Relaxed structures from a DFT study of Sc on Si's site in GeSi (F-43m)

They can include metastable forms and reference structures, such as a clean host or a free molecule. Learned potentials proposed many of the starting structures, and made any amorphous part.

A periodic cell (Ge64ScSi63, atomic moments summing to 0.6 μB), relaxed in r2SCAN:
128
Lattice="-11.0936 0 11.0936 0 11.0936 11.0936 -11.0936 11.0936 0" pbc="T T T"
Ge -11.099 8.342 2.765
Ge -0.235 2.95 3.007
Si -4.17 4.17 4.147
Si -6.942 6.951 4.147
Si -9.69 9.727 4.138
Si -12.547 12.447 4.214
Ge -5.556 5.561 5.534
Ge -8.331 8.34 5.528
Ge -11.085 11.087 5.547
Ge -2.805 2.789 5.566
Si -6.943 4.17 6.918
Si -4.167 6.945 6.923
Si -9.716 6.965 6.906
Si -12.483 9.712 6.93
Si -6.939 9.719 6.918
Si -15.258 12.476 6.926
Si -9.713 12.492 6.929
Si -12.482 15.264 6.931
Ge -5.523 2.791 8.284
Ge -8.326 5.594 8.274
Ge -2.777 5.562 8.313
Ge -16.643 8.325 8.317
Ge -11.098 8.325 8.318
Ge -5.554 8.335 8.309
Ge -13.868 11.099 8.315
Ge -8.323 11.101 8.311
Ge -11.096 13.876 8.318
Si -17.969 12.449 9.636
Si -9.703 4.197 9.652
Si -12.481 6.931 9.702
Si -6.937 6.944 9.696
Si -15.251 9.712 9.701
Si -9.71 9.717 9.7
Si -4.164 9.72 9.694
Si -12.484 12.491 9.7
Si -6.939 12.491 9.7
Si -15.252 15.264 9.703
Si -9.711 15.269 9.701
Si -12.484 18.042 9.7
Ge -8.079 2.952 10.855
Ge -11.089 5.545 11.096
Ge -5.516 5.592 11.086
Ge -19.42 8.342 11.085
Ge -13.865 8.323 11.086
Ge -8.322 8.33 11.085
Ge -2.779 8.332 11.086
Ge -16.636 11.089 11.097
Ge -11.097 11.102 11.087
Ge -5.554 11.101 11.084
Ge -0.017 11.07 11.077
Ge -13.866 13.876 11.088
Ge -8.326 13.877 11.087
Ge -2.777 13.856 11.079
Ge -11.098 16.654 11.087
Sc -20.844 12.844 12.431
Si -12.533 4.196 12.479
Si -9.709 6.945 12.474
Si -15.278 6.964 12.467
Si -18.043 9.726 12.49
Si -12.483 9.717 12.473
Si -6.938 9.717 12.475
Si -15.255 12.493 12.471
Si -9.711 12.492 12.474
Si -4.17 12.489 12.474
Si -17.981 15.295 12.471
Si -12.483 15.268 12.473
Si -6.94 15.268 12.473
Si -9.714 18.049 12.471
Si -15.242 18.054 12.476
Si -12.487 20.807 12.452
Ge -19.434 11.109 13.84
Ge -2.788 11.086 13.848
Ge -13.909 5.594 13.857
Ge -8.329 5.55 13.856
Ge -16.654 8.34 13.852
Ge -11.098 8.329 13.862
Ge -5.553 8.324 13.861
Ge -13.873 11.101 13.859
Ge -8.325 11.102 13.861
Ge -16.646 13.862 13.868
Ge -11.097 13.877 13.86
Ge -5.557 13.874 13.858
Ge -13.87 16.651 13.861
Ge -8.329 16.656 13.855
Si -12.487 6.944 15.247
Si -15.266 9.72 15.245
Si -9.71 9.716 15.248
Si -18.037 12.454 15.24
Si -12.485 12.491 15.245
Si -6.936 12.488 15.248
Si -15.256 15.261 15.243
Si -9.711 15.269 15.244
Si -18.03 18.029 15.248
Si -12.481 18.041 15.243
Si -15.261 20.803 15.248
Si -20.809 15.293 15.295
Ge -13.875 8.335 16.63
Ge -8.324 8.324 16.632
Ge -16.642 11.111 16.636
Ge -11.101 11.101 16.631
Ge -5.552 11.096 16.633
Ge -19.411 13.861 16.631
Ge -13.87 13.876 16.634
Ge -8.327 13.874 16.627
Ge -16.643 16.64 16.635
Ge -11.099 16.65 16.633
Ge -13.87 19.418 16.635
Ge -11.097 5.591 16.668
Si -12.49 9.72 18.021
Si -15.265 12.494 18.013
Si -9.71 12.489 18.016
Si -18.037 15.262 18.021
Si -12.48 15.261 18.023
Si -15.259 18.034 18.021
Si -20.803 18.056 18.036
Si -18.03 20.803 18.018
Ge -11.099 8.334 19.406
Ge -13.888 11.113 19.39
Ge -8.336 11.086 19.398
Ge -16.646 13.876 19.406
Ge -11.104 13.857 19.409
Ge -13.873 16.642 19.407
Ge -19.419 16.652 19.407
Si -12.489 12.447 20.789
Si -15.258 15.26 20.798
Si -18.036 18.041 20.797
Si -20.828 20.809 20.793
Ge -16.646 16.65 22.179

A periodic cell (Ge27ScSi26, atomic moments summing to 0.6 μB), relaxed in r2SCAN with forces of up to 0.27 eV/Å left:
54
Lattice="-8.3202 0 8.3202 0 8.3202 8.3202 -8.3202 8.3202 0" pbc="T T T"
Ge -2.713 2.717 0.041
Ge -5.479 5.511 0.042
Ge -8.147 8.233 0.176
Ge -5.513 2.749 2.807
Ge -8.277 5.51 2.841
Ge -2.846 5.64 2.805
Ge -11.039 8.276 2.817
Ge -8.27 11.076 2.94
Si -6.869 7.02 4.071
Si -4.137 4.16 4.181
Si -9.682 9.665 4.23
Ge -5.515 5.637 5.474
Ge -8.275 2.72 5.608
Ge -11.045 5.494 5.593
Ge -13.82 8.279 5.605
Ge -8.268 8.269 5.58
Ge -5.49 11.043 5.562
Ge -11.059 11.105 5.578
Ge -8.298 13.881 5.592
Si -6.769 4.191 6.906
Si -4.125 6.928 6.945
Si -9.668 6.892 6.974
Si -12.41 9.674 6.959
Si -6.899 9.686 6.958
Si -9.664 12.47 6.976
Ge -11.049 13.88 8.343
Ge -8.269 5.519 8.365
Ge -11.06 8.275 8.37
Ge -5.511 8.301 8.35
Ge -13.71 11.069 8.382
Ge -8.28 11.068 8.357
Sc -7.993 2.487 8.642
Si -9.678 9.687 9.74
Si -12.396 12.485 9.743
Si -6.898 12.462 9.742
Si -9.655 15.202 9.745
Si -6.878 6.907 9.759
Si -12.568 7.024 9.764
Si -4.112 9.665 9.761
Si -9.735 4.193 9.858
Ge -14.18 8.601 10.783
Ge -8.285 8.302 11.127
Ge -11.077 11.043 11.147
Ge -13.816 13.834 11.142
Si -12.591 9.616 12.365
Si -9.691 6.93 12.512
Si -6.877 9.666 12.529
Si -9.666 12.42 12.531
Si -12.43 15.218 12.532
Si -15.214 12.487 12.565
Ge -11.164 8.33 13.795
Si -9.69 9.481 15.269
Si -12.428 12.422 15.292
Si -15.215 15.204 15.306

A periodic cell (Ge27ScSi26, charge +1), relaxed in HSE06:
54
Lattice="-8.3202 0 8.3202 0 8.3202 8.3202 -8.3202 8.3202 0" pbc="T T T"
Ge -8.309 5.557 2.781
Ge -0.391 2.912 3.182
Si -4.184 4.168 4.135
Si -6.912 7.009 4.088
Si -9.816 9.514 4.285
Ge -5.538 5.617 5.488
Ge -2.765 2.84 5.556
Ge -8.282 8.244 5.616
Ge -5.521 11.039 5.569
Si -12.352 9.514 6.828
Si -6.902 4.146 6.855
Si -4.142 6.931 6.931
Si -9.678 6.826 6.96
Si -6.925 9.691 6.962
Si -9.665 12.489 6.976
Ge -5.137 2.915 7.926
Ge -13.86 5.557 8.329
Ge -5.538 8.285 8.329
Ge -2.778 11.04 8.311
Ge -8.294 11.08 8.346
Ge -11.021 13.936 8.327
Ge -8.269 5.453 8.368
Ge -11.02 8.242 8.359
Ge -16.491 8.497 8.473
Si -9.78 4.144 9.733
Si -6.925 6.906 9.715
Si -12.548 7.006 9.726
Si -9.677 9.691 9.717
Si -4.171 9.69 9.715
Sc -15.251 10.606 9.707
Si -12.391 12.462 9.697
Si -6.925 12.499 9.715
Si -9.623 15.325 9.704
Ge -14.005 8.499 10.951
Ge -11.149 5.615 11.102
Ge -8.31 8.285 11.103
Ge -11.069 11.04 11.121
Ge -5.555 11.079 11.084
Ge -13.903 13.771 11.06
Ge -11.148 16.562 11.075
Si -9.708 6.93 12.498
Si -12.5 9.641 12.458
Si -6.923 9.69 12.47
Si -9.681 12.464 12.475
Si -12.494 15.144 12.468
Si -15.269 12.462 12.573
Ge -13.884 16.563 13.815
Ge -11.087 8.33 13.872
Ge -8.327 11.039 13.863
Ge -11.085 13.8 13.875
Ge -16.633 13.937 13.941
Si -9.673 9.64 15.288
Si -12.487 12.463 15.277
Si -15.258 15.327 15.34

A periodic cell (Ge27ScSi26, net moment 1 μB), relaxed in HSE06:
54
Lattice="-8.3202 0 8.3202 0 8.3202 8.3202 -8.3202 8.3202 0" pbc="T T T"
Ge -8.311 5.541 2.791
Ge -2.82 5.595 2.776
Ge -0.264 2.955 3.088
Si -6.909 6.981 4.112
Si -4.162 4.159 4.157
Si -9.757 9.616 4.235
Ge -5.544 5.596 5.497
Ge -2.78 8.319 5.542
Ge -8.29 8.276 5.58
Ge -11.086 11.097 5.555
Ge -5.522 11.054 5.558
Ge -8.308 13.904 5.602
Si -6.911 4.185 6.877
Si -4.148 6.927 6.937
Si -12.406 9.614 6.884
Si -9.685 6.885 6.953
Si -6.925 9.7 6.952
Si -9.687 12.476 6.955
Ge -5.222 2.968 8.047
Ge -13.85 5.54 8.328
Ge -11.057 8.275 8.35
Ge -5.534 8.303 8.328
Ge -2.755 11.05 8.324
Ge -8.303 11.085 8.338
Ge -11.039 13.905 8.333
Ge -8.286 5.505 8.354
Ge -16.579 8.327 8.385
Sc -15.325 10.284 9.623
Si -9.76 4.183 9.728
Si -6.92 6.927 9.72
Si -12.524 6.978 9.729
Si -9.688 9.699 9.716
Si -4.157 9.697 9.721
Si -12.397 12.509 9.727
Si -6.924 12.488 9.716
Si -9.665 15.272 9.71
Ge -13.968 8.409 10.987
Ge -8.312 8.302 11.107
Ge -11.08 11.054 11.12
Ge -5.544 11.084 11.096
Ge -13.874 13.83 11.091
Ge -11.105 16.598 11.089
Si -9.704 6.927 12.494
Si -12.505 9.644 12.454
Si -6.919 9.696 12.483
Si -9.686 12.459 12.493
Si -12.475 15.209 12.487
Si -15.24 12.507 12.565
Ge -8.315 11.048 13.886
Ge -11.081 13.828 13.88
Ge -13.874 16.598 13.858
Si -9.687 9.633 15.274
Si -12.469 12.459 15.272
Si -15.254 15.272 15.297

A periodic cell (Ge27ScSi26, charge -1), relaxed in HSE06:
54
Lattice="-8.3202 0 8.3202 0 8.3202 8.3202 -8.3202 8.3202 0" pbc="T T T"
Ge -5.525 2.776 2.753
Ge -8.303 5.543 2.765
Ge -11.069 8.314 2.754
Ge -0.144 2.935 2.939
Si -4.14 4.172 4.139
Si -6.895 6.948 4.126
Si -9.718 9.71 4.176
Ge -5.542 5.572 5.498
Ge -13.85 8.315 5.537
Ge -8.295 8.31 5.524
Ge -11.082 11.081 5.534
Ge -8.295 2.755 5.551
Si -6.891 4.197 6.883
Si -9.681 6.931 6.921
Si -4.138 6.934 6.909
Si -12.441 9.712 6.898
Si -6.915 9.713 6.911
Si -9.686 12.489 6.913
Ge -5.37 2.912 8.173
Ge -11.051 2.754 8.303
Ge -13.837 5.546 8.295
Ge -8.288 5.537 8.311
Ge -11.079 8.313 8.306
Ge -5.523 8.321 8.297
Ge -8.298 11.097 8.301
Ge -11.051 13.887 8.314
Ge -8.338 16.549 8.269
Si -9.723 4.203 9.704
Si -6.911 6.945 9.69
Si -12.477 6.952 9.705
Si -9.689 9.715 9.684
Si -4.136 9.71 9.691
Sc -15.311 9.95 9.655
Si -12.419 12.524 9.683
Si -6.912 12.492 9.687
Si -9.688 15.249 9.682
Ge -5.53 5.542 11.07
Ge -11.105 5.579 11.057
Ge -13.859 8.293 11.063
Ge -8.302 8.325 11.076
Ge -11.087 11.079 11.08
Si -12.476 9.66 12.444
Si -9.687 6.937 12.46
Si -6.908 9.712 12.464
Si -15.237 12.525 12.504
Si -9.683 12.464 12.468
Si -12.461 15.253 12.464
Ge -11.082 8.325 13.836
Ge -13.842 11.077 13.832
Ge -16.606 13.89 13.87
Ge -11.07 13.855 13.851
Si -9.686 9.654 15.233
Si -12.454 12.465 15.236
Si -15.246 15.254 15.237

A periodic cell (Ge27ScSi26, charge -2, net moment 1 μB), relaxed in HSE06:
54
Lattice="-8.3202 0 8.3202 0 8.3202 8.3202 -8.3202 8.3202 0" pbc="T T T"
Ge -2.741 2.694 0.054
Ge -8.06 8.25 0.259
Ge -5.512 2.751 2.807
Ge -8.3 5.502 2.835
Ge -11.045 8.27 2.816
Ge -8.231 10.988 2.833
Si -6.888 7.04 4.051
Si -4.136 4.181 4.174
Si -9.691 9.713 4.201
Ge -5.525 5.658 5.461
Ge -5.515 11.039 5.532
Ge -8.255 2.704 5.59
Ge -13.823 8.273 5.598
Ge -8.3 8.271 5.558
Ge -11.075 11.084 5.563
Ge -8.285 13.866 5.586
Si -6.745 4.188 6.874
Si -4.114 6.942 6.941
Si -6.915 9.684 6.943
Si -9.671 6.876 6.966
Si -12.436 9.715 6.953
Si -9.681 12.475 6.956
Ge -13.801 5.502 8.339
Ge -11.075 8.272 8.339
Ge -5.515 8.303 8.344
Ge -8.291 11.071 8.344
Ge -8.267 5.493 8.359
Ge -13.81 10.991 8.412
Ge -11.052 13.868 8.35
Sc -8.077 2.572 8.562
Si -6.891 6.913 9.744
Si -12.583 7.041 9.749
Si -9.69 9.685 9.723
Si -12.438 12.464 9.695
Si -6.902 12.47 9.736
Si -9.65 15.225 9.73
Si -4.122 9.674 9.763
Si -9.768 4.178 9.875
Ge -14.209 8.588 10.748
Ge -11.167 5.655 11.103
Ge -8.29 8.303 11.123
Ge -11.102 11.038 11.123
Ge -13.839 13.808 11.118
Si -12.603 9.594 12.352
Si -9.691 6.939 12.519
Si -6.874 9.678 12.52
Si -9.676 12.397 12.524
Si -15.263 12.462 12.518
Si -12.449 15.21 12.512
Ge -11.133 8.361 13.818
Ge -11.059 13.794 13.899
Si -9.647 9.482 15.323
Si -12.438 12.399 15.28
Si -15.228 15.224 15.313

A periodic cell (Ge27ScSi26, charge +1), relaxed in DD-RSH-CAM:
54
Lattice="-8.3202 0 8.3202 0 8.3202 8.3202 -8.3202 8.3202 0" pbc="T T T"
Ge -8.309 5.559 2.782
Ge -0.401 2.911 3.191
Si -4.184 4.169 4.135
Si -6.908 7.014 4.082
Si -9.822 9.504 4.292
Ge -5.542 5.619 5.486
Ge -2.765 2.838 5.556
Ge -8.279 8.24 5.617
Ge -5.519 11.036 5.566
Si -12.346 9.504 6.822
Si -6.901 4.144 6.855
Si -4.142 6.929 6.93
Si -9.676 6.823 6.962
Si -6.924 9.691 6.962
Si -9.666 12.489 6.976
Ge -5.127 2.914 7.917
Ge -13.859 5.558 8.329
Ge -5.537 8.285 8.328
Ge -2.776 11.038 8.309
Ge -8.294 11.08 8.346
Ge -11.019 13.939 8.33
Ge -8.267 5.449 8.37
Ge -11.018 8.237 8.363
Ge -16.478 8.511 8.486
Si -9.78 4.142 9.734
Si -6.925 6.906 9.715
Si -12.555 7.011 9.73
Si -9.677 9.692 9.718
Si -4.17 9.691 9.714
Sc -15.252 10.637 9.707
Si -12.391 12.46 9.696
Si -6.925 12.501 9.715
Si -9.617 15.33 9.701
Ge -14.019 8.514 10.937
Ge -11.151 5.616 11.099
Ge -8.311 8.285 11.104
Ge -11.072 11.038 11.123
Ge -5.555 11.079 11.084
Ge -13.906 13.767 11.058
Ge -11.151 16.557 11.072
Si -9.709 6.928 12.499
Si -12.505 9.633 12.453
Si -6.924 9.691 12.471
Si -9.68 12.463 12.475
Si -12.496 15.14 12.466
Si -15.27 12.46 12.572
Ge -13.887 16.559 13.814
Ge -11.088 8.331 13.872
Ge -8.329 11.037 13.866
Ge -11.085 13.799 13.875
Ge -16.629 13.939 13.943
Si -9.669 9.632 15.293
Si -12.488 12.462 15.276
Si -15.261 15.332 15.346

A periodic cell (Ge27ScSi26, net moment 1 μB), relaxed in DD-RSH-CAM:
54
Lattice="-8.3202 0 8.3202 0 8.3202 8.3202 -8.3202 8.3202 0" pbc="T T T"
Ge -8.311 5.54 2.793
Ge -2.822 5.596 2.774
Ge -0.274 2.96 3.099
Si -6.906 6.985 4.107
Si -4.162 4.159 4.158
Si -9.76 9.606 4.239
Ge -5.546 5.597 5.495
Ge -2.78 8.32 5.541
Ge -8.287 8.272 5.582
Ge -5.518 11.05 5.556
Ge -11.086 11.094 5.555
Ge -8.306 13.904 5.603
Si -6.912 4.184 6.876
Si -4.148 6.925 6.936
Si -12.402 9.604 6.881
Si -9.684 6.882 6.954
Si -6.924 9.701 6.952
Si -9.688 12.475 6.954
Ge -5.21 2.973 8.037
Ge -13.849 5.54 8.328
Ge -5.533 8.303 8.327
Ge -2.753 11.047 8.322
Ge -8.303 11.085 8.338
Ge -11.038 13.905 8.335
Ge -8.284 5.504 8.355
Ge -16.567 8.334 8.397
Ge -11.055 8.271 8.353
Sc -15.328 10.315 9.62
Si -9.761 4.182 9.727
Si -6.92 6.929 9.72
Si -12.529 6.982 9.732
Si -9.688 9.7 9.717
Si -4.157 9.698 9.72
Si -12.396 12.508 9.731
Si -6.924 12.489 9.716
Si -9.662 15.273 9.711
Ge -13.983 8.421 10.971
Ge -8.313 8.302 11.108
Ge -11.082 11.05 11.124
Ge -5.544 11.085 11.095
Ge -13.876 13.83 11.089
Ge -11.107 16.596 11.087
Si -12.511 9.636 12.448
Si -9.704 6.925 12.494
Si -6.92 9.697 12.483
Si -9.686 12.458 12.494
Si -12.476 15.207 12.487
Si -15.236 12.506 12.566
Ge -8.317 11.046 13.888
Ge -11.081 13.827 13.88
Ge -13.876 16.595 13.855
Si -9.683 9.626 15.279
Si -12.469 12.457 15.272
Si -15.254 15.273 15.3

A periodic cell (Ge27ScSi26, charge -1), relaxed in DD-RSH-CAM with forces of up to 0.11 eV/Å left:
54
Lattice="-8.3202 0 8.3202 0 8.3202 8.3202 -8.3202 8.3202 0" pbc="T T T"
Ge -5.525 2.777 2.753
Ge -8.303 5.542 2.767
Ge -0.155 2.943 2.952
Si -4.138 4.172 4.139
Si -6.895 6.95 4.125
Si -9.72 9.701 4.18
Ge -5.544 5.571 5.497
Ge -8.293 8.307 5.526
Ge -11.082 11.079 5.534
Ge -8.296 2.753 5.551
Si -6.894 4.197 6.883
Si -9.682 6.929 6.921
Si -4.138 6.933 6.909
Si -12.44 9.705 6.896
Si -6.915 9.713 6.911
Si -9.686 12.489 6.912
Ge -5.361 2.917 8.167
Ge -11.05 2.752 8.301
Ge -13.836 5.545 8.295
Ge -8.287 5.538 8.312
Ge -11.077 8.31 8.308
Ge -5.522 8.321 8.296
Ge -8.298 11.098 8.301
Ge -11.05 13.887 8.315
Ge -8.334 16.549 8.274
Si -9.724 4.204 9.7
Si -6.911 6.948 9.689
Si -12.479 6.955 9.704
Si -9.688 9.716 9.684
Si -4.137 9.711 9.69
Sc -15.318 9.97 9.654
Si -12.417 12.526 9.689
Si -6.912 12.493 9.687
Si -9.688 15.249 9.685
Ge -5.531 5.544 11.069
Ge -11.106 5.58 11.054
Ge -13.868 8.299 11.054
Ge -8.302 8.325 11.076
Ge -11.087 11.076 11.082
Ge -11.072 16.632 11.073
Si -12.478 9.656 12.441
Si -9.687 6.936 12.459
Si -6.908 9.713 12.462
Si -15.23 12.527 12.506
Si -9.683 12.463 12.469
Si -12.461 15.252 12.465
Ge -11.082 8.324 13.835
Ge -13.839 11.074 13.832
Ge -16.604 13.89 13.87
Ge -11.07 13.854 13.851
Ge -13.852 16.634 13.854
Si -9.684 9.651 15.234
Si -12.454 12.464 15.236
Si -15.242 15.254 15.237

A periodic cell (Ge27ScSi26, charge -2, net moment 1 μB), relaxed in DD-RSH-CAM with forces of up to 0.10 eV/Å left:
54
Lattice="-8.3202 0 8.3202 0 8.3202 8.3202 -8.3202 8.3202 0" pbc="T T T"
Ge -2.734 2.691 0.052
Ge -8.052 8.256 0.267
Ge -5.513 2.75 2.806
Ge -8.299 5.502 2.839
Ge -11.045 8.268 2.815
Ge -8.224 10.981 2.834
Si -6.884 7.05 4.04
Si -4.136 4.182 4.172
Si -9.69 9.708 4.203
Ge -5.529 5.661 5.454
Ge -5.513 11.036 5.529
Ge -8.256 2.702 5.597
Ge -13.825 8.272 5.599
Ge -8.297 8.267 5.558
Ge -11.076 11.083 5.562
Ge -8.285 13.868 5.587
Si -6.738 4.189 6.878
Si -4.117 6.941 6.94
Si -6.915 9.684 6.943
Si -9.67 6.873 6.967
Si -12.435 9.71 6.954
Si -9.68 12.474 6.957
Ge -13.798 5.502 8.341
Ge -11.075 8.267 8.342
Ge -5.515 8.303 8.344
Ge -8.289 11.071 8.346
Ge -8.264 5.49 8.361
Ge -13.808 10.983 8.42
Ge -11.051 13.869 8.35
Sc -8.08 2.578 8.559
Si -6.89 6.914 9.745
Si -9.69 9.685 9.723
Si -12.436 12.466 9.696
Si -6.901 12.474 9.736
Si -9.646 15.227 9.731
Si -12.593 7.052 9.753
Si -4.12 9.675 9.762
Si -9.766 4.179 9.88
Ge -14.224 8.605 10.735
Ge -11.175 5.659 11.099
Ge -8.289 8.303 11.123
Ge -11.104 11.035 11.125
Ge -13.838 13.81 11.119
Si -12.613 9.589 12.342
Si -9.692 6.938 12.517
Si -6.875 9.679 12.521
Si -9.676 12.395 12.526
Si -15.261 12.465 12.519
Si -12.448 15.212 12.513
Ge -11.141 8.358 13.811
Ge -11.06 13.792 13.899
Si -9.648 9.469 15.321
Si -12.436 12.398 15.28
Si -15.228 15.226 15.316
